Calculated properties

According to r2SCAN+rVV10, Sb8O9 in C2 (no spin) has a mean atomic volume of 19.5 Å³/atom. At the hybrid DFT (HSE06) level, Ge2ON2 in Imm2 shows a calculated minimum direct band gap of 4.72 eV. In the lab, CoCrO4 (Cmcm) shows a volume of 11.92 Å³/atom (diffraction). At the r2SCAN+U level, cobalt chromate in Cmcm shows a mean atomic volume of 11.9 Å³/atom. At the the study of adsorption in HSE06 (starting from r2SCAN's structures) level, a (109)-oriented surface of TaAg6Al2 in I4/mmm shows a hybrid-DFT (HSE06) adsorption energy for *O of -1.76 eV.